First-principles data

MgVO3 (space group Cmcm) | r2SCAN meta-GGA | maximum local spin moment: 0.789 Bohr magnetons
rhombohedral BaHfAs₂ (space group R-3m) | PET-OMat-S (machine-learned potential) | bulk modulus K: 65 GPa
tetragonal BaPt₂Zn₂ (space group I4/mmm), substitutional Sr impurity at the Ba site (Sr_Ba), 1/5 substitution | DFT (PBEsol) | density of states within about 0.4 eV of the Fermi energy: 0.374 states/eV per atom
Ba₂PtAuAl₄, (010)-cut slab, roughly 8 angstroms thick, using the ordered phase's crystallographic axes, outermost aluminum atoms replaced by tin | DFT (PBEsol) (remark: doubtful) | density of states within about 0.2 eV of the Fermi energy: 0.444 states/eV per atom
rhombohedral CuInSi₂O₆ (space group R3), substitutional B impurity at the Si site (B_Si) (site 1 of 2), 1/8 substitution | revTPSS (remark: doubtful: it includes the strain energy of another functional's geometry) | substitutional energy: 3.20 eV
monoclinic RbInBr₂ (space group C2/c) | HSE12s | calculated bandgap: 2.61 eV
monoclinic HgZn₃SSe₃ (space group Cm) | r2SCAN+SOC | hole effective mass (harmonic mean over directions): 0.232 m_0
cubic Co₃Si (space group Pm-3m), neutral Co monovacancy (V_Co), 32-atom host supercell, Co-rich regime | TM (remark: doubtful: it includes the strain energy of another functional's geometry) | formation energy: 1.74 eV
orthorhombic Ru₄Ni (001) surface (space group Immm), 19.6 Å thick layer | v2-sregTM | vacuum work function: 4.50 eV
B2 CoGa | vdW-DF2 | density of states within about 0.4 eV of the Fermi energy: 0.633 states/eV per atom
tetragonal RhCo₂Al₃ (110) surface (space group P4/mmm), 4.1 Å thick layer | r2SCAN meta-GGA | net spin moment: 0.45 μB/atom
tetragonal TiV₅Sn₂ (space group P-4m2), neutral vanadium monovacancy (v_V) (next to 2 Ti), 32-atom supercell, referenced to the pure elements | r2SCAN meta-GGA | formation energy: 1.13 eV
MgWO4 (space group C2/c) | HSEsol | calculated E_g (direct): 5.466 eV [experiment: MgWO4 (P2/c): optical gap = 4.17 eV (at an unstated temperature, by ultraviolet–visible spectroscopy, on a sample made by solid-state reaction)]
orthorhombic AuAg (space group Pmma) | EAM (force field) | volume per atom: 16.9 Å3/atom
orthorhombic BaIrIn₂ (001) surface (space group Cmcm), 4.0 Å thick layer | HSE06 hybrid DFT | vacuum work function: 3.19 eV
orthorhombic HC₂N₃ (110) surface (space group Cmc2₁), 3.9 Å thick layer | DFT (PBEsol) | valence band maximum below the vacuum level: 6.44 eV
monoclinic Sr₃In₄Al₂ (space group C2/m) | HISS | density of states within about 0.2 eV of the Fermi energy: 0.314 states/eV per atom
In2S (space group P31m), (10-10) surface, 22.8 Å film | r2SCAN meta-GGA | valence band maximum below the vacuum level: 3.61 eV
monoclinic NiAuSn₃ (110) surface (space group P2₁/c), 9.2 Å thick layer | r2SCAN+rVV10 | density of states within about 0.2 eV of the Fermi energy: 0.348 states/eV per atom
tetragonal NaMg₂InSe₄ (100) surface (space group I-42m), 9.4 Å thick layer | PBEsol+D3 | valence band maximum below the vacuum level: 5.23 eV
rhombohedral Mn₄Co₃ (space group R-3), substitutional Cd impurity at the Mn site (Cd_Mn) (next to 6 Co and 2 Mn), 1/16 substitution | r2SCAN meta-GGA | a: 10.87 angstrom | length of lattice vector c: 5.026 angstrom | average distance from the impurity site to the 8 nearest atoms: 2.548 angstrom | lattice volume change on a per-atom basis: 2.471 %
tetragonal PbSnSe₂ (100) surface (space group P4/nmm), 8.5 Å thick layer | HSE03 | calculated E_g (direct): 1.138 eV
Cs4RuO4 (space group I4/m), (001) surface, 5.9 Å film | r2SCAN+D3(BJ)-ATM (remark: not the ground state) | maximum local spin moment: 1.164 Bohr magnetons
Sc3Al3WO12 (space group R3), neutral O interstitial, 38-atom cell | r2SCAN meta-GGA | maximum host-atom displacement: 0.425 angstrom
orthorhombic Co₂Te₂ClBr (space group Pmm2), freestanding sheet, number of layers: 1 | rVV10 (remark: doubtful) | vacuum work function: 6.22 eV
trigonal Co₂PtTe₆ (11-20) surface (space group P-31m), 10.0 Å thick layer | HSE06 hybrid DFT | density of states within about 0.2 eV of the Fermi energy: 0.503 states/eV per atom
tetragonal Ba₂ThS₆ (100) surface (space group P4₂/nmc), 8.2 Å thick layer | r2SCAN meta-GGA | calculated bandgap: 0.91 eV [experiment: bulk Ba2ThS6 (P42/nmc): band gap = 2.46 eV (optical measurement)]
monoclinic Ta₂RuSi₂ (space group C2/m), neutral Ta monovacancy (V_Ta), supercell size: 30 atoms | TPSS | calculated E_LUMO − E_HOMO: 0.000 eV
tetragonal manganese aluminum (MnAl) (space group I4₁/amd), (101) surface plane, 13.2 Å thick layer | PBEsol+DMFT | calculated bandgap: 0.00 eV
hexagonal NiSn₃ (10-10) surface (space group P6₃/m), 12.2 Å thick layer | DFT (PBEsol) | density of states within about 0.2 eV of the Fermi energy: 0.433 states/eV per atom
corundum-type indium(III) sulfide, substitutional Ge impurity at the S site (Ge_S), 1/18 substitution | r2SCAN+rVV10 (remark: doubtful) | calculated E_LUMO − E_HOMO: 0.309 eV
orthorhombic BeZn₃Te₂S₂ (space group Cmm2) | r2SCAN meta-GGA | electron effective mass: 0.24 m_0